Simulation summary

[r2SCAN] orthorhombic CrCuS4Ti in Imma, ε_biax = +1% in the (100) plane, all other strains zero: mean distance to the closest neighbouring atom = 2.321 angstrom, smallest first-neighbour distance of copper = 2.273 angstrom, longest center-to-vertex distance in the Cu coordination polyhedron = 2.281 angstrom
[MACE-MPA-0 (machine-learned potential)] tetragonal Mo2O12ReW in I4mm, ε_[001] = -1.2%, uniaxial: average volume per atom = 14.3 Å³/atom
[PET-MAD-S 1.6 (machine-learned potential)] Zr2Ag in I4/mmm: average volume per atom = 21.4 Å³/atom; vs measured: volume 21.08 Å³/atom (diffraction)
[PBE0@PBE] rhombohedral ordered Mg0.5Hg0.5S in R3m: calculated VBM–CBM gap = 2.34 eV
[MACE-MPA-0 (machine-learned potential)] cubic ordered Sn0.125Si0.875 in P-43m, under biaxial strain of +1% in the (001) plane: lowest zone-center optical phonon frequency (negative if imaginary) = 106.6 cm^-1
[r2SCAN] TaN in P63mc: average DOS within approximately ±0.2 eV of the Fermi level = 0.174 states/eV per atom
[LDA] orthorhombic GaIn2 in Cmcm: average DOS within approximately ±0.4 eV of the Fermi level = 0.414 states/eV per atom, energy relative to the Fmmm ordering = 10.11 meV per atom
[LDA] rhombohedral ordered ZnS0.6Se0.4 in R3m, ε_[1-100] = -2.4%, uniaxial: electron effective mass m* = 0.14 m_e
[r2SCAN] VSe2 (vanadium diselenide), nanosheet, +0.5% in-plane biaxial strain (remark: not the ground state; doubtful): average DOS within approximately ±0.2 eV of the Fermi level = 0.433 states/eV per atom, spin polarization near the Fermi level = 82.04 %, max. atomic spin moment m_s = 1.350 μB, E_strained − E_unstrained = 0.420 meV per atom, mean normal membrane stress (tension positive) = 0.452 N/m
[optB86b-vdW] CrBr3, sheet, +1% biaxial strain in its plane: ionization energy = 6.39 eV
[SevenNet-l3i5 (machine-learned potential)] tetragonal MoSe8Zr in P422: lowest zone-center optical phonon frequency (negative if imaginary) = 43.76 cm^-1
[r2SCAN] åkermanite-type CoO7Si2Sr2: max. atomic spin moment m_s = 2.660 μB; vs measured: ordered moment 2.86 μB (single crystal, for Co, 2.3 K, single-crystal neutron diffraction)
[mBJ] gamma-silicon nitride, under 4.5 GPa pressure: calculated VBM–CBM gap = 4.79 eV; vs measured: Si3N4 (Fd-3m) at ambient pressure: band gap 5.05 eV
[HSE06@PBE] tetragonal ordered W0.75Mo0.25O3 in I4mm, ε_biax = +1% in the (001) plane, all other strains zero: calculated VBM–CBM gap = 1.97 eV
[r2SCAN] 3R graphite (carbon), initial space group R-3m, form 2 (remark: doubtful: it includes the strain energy of another functional's geometry): relative energy vs. the P63/mmc polymorph = -3.01 meV per atom
[PET-OMat-S (machine-learned potential)] full-Heusler Co2FeIn, ε_[111] = -2%, uniaxial: average volume per atom = 13.2 Å³/atom; vs measured: unstrained Co2FeIn (Fm-3m): volume 11.67 Å³/atom (diffraction)
[MACE-MPA-0 (machine-learned potential)] orthorhombic NbO6SbSn2 in Pmm2 (remark: without LO-TO splitting): top zone-centre optical mode = 759 cm^-1
[PBEsol] ZrMoN2 in P-6m2, +1% biaxial strain in the (0001) plane: cell length a = 2.966 angstrom, c-axis lattice parameter = 5.791 angstrom, theoretical density = 8.099 g cm⁻³, mean distance to the closest neighbouring atom = 2.200 angstrom, smallest first-neighbour distance of molybdenum = 2.154 angstrom, longest center-to-vertex distance in the Mo coordination polyhedron = 2.154 angstrom
[r2SCAN] orthorhombic ordered Hf0.5Ti0.5O2 in Pmmn, under 5 GPa pressure: calculated direct band gap = 2.633 eV
[GFN1-xTB (tight binding)] monoclinic Ni3PtSi4 in Pm (remark: doubtful: it relaxed to a cell whose proportions differ from the given one's by over 8%): average volume per atom = 14.5 Å³/atom
[HSE06@PBE] rhombohedral Cl6Li2Re in R-3 (remark: not the ground state): max. atomic spin moment m_s = 2.199 μB
[PBEsol] LuYAl2O6 in Pmma, Pmma order with 67% unlike pairs: hole effective mass m_h* harmonically averaged over directions = 1.004 m_e, maximum zone-centre phonon frequency ω_max of the modelled cell = 755.3 cm^-1, energy relative to the Imm2 ordering = 1.104 meV per atom
[PBE] tetragonal CuIn2Sn in P4/mmm: average DOS within approximately ±0.2 eV of the Fermi level = 0.438 states/eV per atom, average v_F = 8.027 10⁵ m/s
[PBE] tetragonal PRe3 in I-42m (remark: doubtful: it includes the strain energy of another functional's geometry): E_f = -0.02 eV/atom
[PBE+D3(BJ)] rhombohedral Cd2ClP in R3m, in the Cd2AsCl lattice: isotropic shear modulus μ (Hill approximation) = 9.45 GPa, E_VRH = 25.08 GPa, elastic stiffness constant C11 = 51.86 GPa, elastic stiffness constant C12 = 29.27 GPa, elastic stiffness constant C13 = 10.31 GPa, elastic stiffness constant C33 = 30.31 GPa
[SevenNet-0 (machine-learned potential)] trigonal Co3In2 in P-3m1 (remark: not the ground state): bulk modulus = 114 GPa
[rigid-ion Morse (force field)] tetragonal CaO6SrTi2 in P4mm (remark: doubtful): average volume per atom = 11.7 Å³/atom
[PBE+D3(BJ)] β-Mg3As2 in P-3m1 (remark: doubtful: the k-points may have missed a band edge, or a crossing of bands): electron effective mass m* = 0.08 m_e
[r2SCAN] trigonal TiO2 (titanium dioxide) in P3_221: average volume per atom = 19.8 Å³/atom; vs measured: TiO2 (P42/mnm): volume 10.41 Å³/atom (diffraction)
[LAK] tetragonal Mn2NdSi2 in I4/mmm: total magnetic moment per atom = 1.52 Bohr magnetons per atom; vs measured: saturation moment per atom 1.03 μB (ThCr2Si2 type, powder, 4.2 K, at 20 kOe, Faraday method)
[PBEsol] trigonal AlIn5N6 in P3m1: average volume per atom = 14.6 Å³/atom
[PBE] cubic Ag6Cl8Mg in Fm-3m: electron effective mass m* = 0.29 m_e